Simulation summary

crystal & space group & theory & result & experiment \\
\hline
carbon & Immm, no. 71 & r²SCAN+rVV10 & volume per atom 10.2 A^3/atom & volume = 10.30 Å³/atom (diffraction) \\
Rb$_{4}$Th$_{2}$P$_{6}$Se$_{18}$ & P$\bar{1}$, no. 2 & r²SCAN+rVV10 & crystallographic density D$_{x}$ 4.64 g/cc; energy relative to competing phases -31 meV per atom; energy of cohesion 3.77 eV atom⁻¹ & - \\